First-principles data

scandium aluminum phosphide ScAlP2 (space group P3m1, no. 156)
functional: DFT-PBE
calculated band gap: 1.6 eV

MgAl2SiO6 (space group P-6m2, no. 187), external pressure of 3 GPa
functional: HSE06@PBE
calculated band gap: 3.3 eV

YGaN2 (space group R-3m)
functional: TPSS
calculated band gap: 1.5 eV

SnSiO4 (space group F-43m, no. 216), lattice fixed to that of GeSiO4
functional: DFT-PBEsol
calculated band gap: 4.3 eV

lanthanum nickel lithium antimonide La2NiLiSb4 (space group P-4m2, no. 115), ε_biax = +2% in the (100) plane
functional: revPBE
calculated band gap: 0.0 eV

CuAu-ordered InGaP2 (space group P-4m2), -1.5% biaxial strain in the (001) plane
functional: HSE06@PBE
calculated band gap: 1.6 eV
lab value: unstrained Ga0.5In0.5P (alloy, F-43m): band gap 1.98 eV

lithium oxide Li2O (space group Fm-3m, no. 225), +1.6% (111) biaxial strain, out-of-plane dimension fixed
functional: HSE06@PBE
calculated band gap: 6.6 eV
lab value: unstrained Li2O (Fm-3m): band gap 8.0 eV (single crystal)

dysprosium lanthanum ruthenium carbide DyLaRu6C4 (space group P6/mmm, no. 191)
functional: DFT-r2SCAN
calculated band gap: 0.0 eV

tin oxide SnO2 (space group P6_3/mmc, no. 194)
functional: RPBE
calculated band gap: 1.5 eV
lab value: SnO2 (P42/mnm): band gap 3.6 eV (n-type)

intermetallic ThGa2 (space group I4_1/amd, no. 141)
functional: DFT-PBEsol
calculated band gap: 0.0 eV
lab value: band gap 0 eV (Cc type, tetragonal, a metal, no gap)

rubidium gold indium iodide Rb2AuInI6 (space group P4/mmm, no. 123), lattice fixed to that of Cs2AuInI6
functional: DFT-PBE
calculated band gap: 0.0 eV

Ti2SeS (space group Imm2, no. 44), ε_biax = +0.75% in the (100) plane
functional: DFT-PBE
calculated band gap: 0.0 eV

Al2PAs (space group R3m), +1% biaxial strain in the (0001) plane
functional: DFT-PBEsol
calculated band gap: 1.3 eV

intermetallic FeCoNi2 (space group C2/m, no. 12)
functional: LAK
calculated band gap: 0.0 eV

strontium aluminum titanium oxide SrAl2TiO6 (space group Imm2, no. 44), ε_biax = -1% in the (010) plane
functional: DFT-PBE
calculated band gap: 2.1 eV

Ga6N5P (space group P-6m2, no. 187)
functional: r2SCAN+D3(BJ)
calculated band gap: 0.5 eV

beryllium mercury oxide Be3HgO4 (space group I-42m, no. 121)
functional: PBE+D3(BJ)
calculated band gap: 1.6 eV

gallium nitride GaN, +3% (11-20) biaxial strain, out-of-plane dimension fixed
functional: DFT-PBEsol
calculated band gap: 1.2 eV
lab value: unstrained GaN (P63mc): band gap 3.39 eV (bulk)

In4Te2SeS (space group P3m1, no. 156), ε_biax = -2% in the (0001) plane
functional: PBE+rVV10L
calculated band gap: 0.3 eV

Hf3Ti4N7 (space group Immm)
functional: vdW-DF2
calculated band gap: 0.0 eV

MgZnO2 (space group R-3m)
functional: DFT (LDA)
calculated band gap: 2.4 eV
lab value: MgZnO2 (alloy, P63mc): band gap 4.5 eV (film)

GeSi3C3Sn (space group Pmm2), -3% uniaxial strain along [100]
functional: DFT-PBE
calculated band gap: 0.0 eV

intermetallic Na2MgCd (space group P6_3/mmc, no. 194), under uniaxial strain of +4.5% in the [1-100] direction
functional: DFT-r2SCAN
calculated band gap: 0.0 eV

rock-salt LiCl (space group Fm-3m, no. 225)
functional: PBEsol+D3(BJ)
calculated band gap: 6.6 eV
lab value: band gap 9.5 eV (approximate, exciton absorption not clearly separated, optical absorption)

silver mercury indium selenide AgHg2InSe4 (space group Cm, no. 8)
functional: DFT-HSE06
remark: doubtful: the step to a band edge, which was taken from another method's bands, may not hold here
calculated band gap: 0.0 eV

aluminum arsenide AlAs (space group P6_3mc, no. 186), lattice fixed to that of AlP
functional: GW (G0W0 from PBE)
calculated band gap: 2.4 eV
lab value: unstrained AlAs (F-43m): band gap 2.17 eV (300 K)

W2Mo2Se5Te3 (space group P3m1, no. 156), [11-20], [1-100] shear strain component = +1.2%
functional: HSE06@PBE
calculated band gap: 0.7 eV

indium gallium aluminum oxide In2GaAlO6 (space group R3, no. 146), under uniaxial strain of -3% in the [11-20] direction
functional: DFT-PBEsol
calculated band gap: 2.1 eV

tetragonal Ruddlesden-Popper Sr3Hf2O7 (space group I4/mmm, no. 139), external pressure of 3 GPa
functional: DFT-r2SCAN
calculated band gap: 4.3 eV

Ti3Pd3GeSi2 (space group P-62m, no. 189)
functional: DFT-r2SCAN
calculated band gap: 0.0 eV

aluminum nitride AlN
functional: DFT-HSE06
calculated band gap: 5.4 eV
lab value: band gap 6.2 eV (wurtzite, 300 K, direct)

magnesium tin zinc oxide MgSnZn4O6 (space group P3m1, no. 156)
functional: HSE06@PBE
calculated band gap: 0.7 eV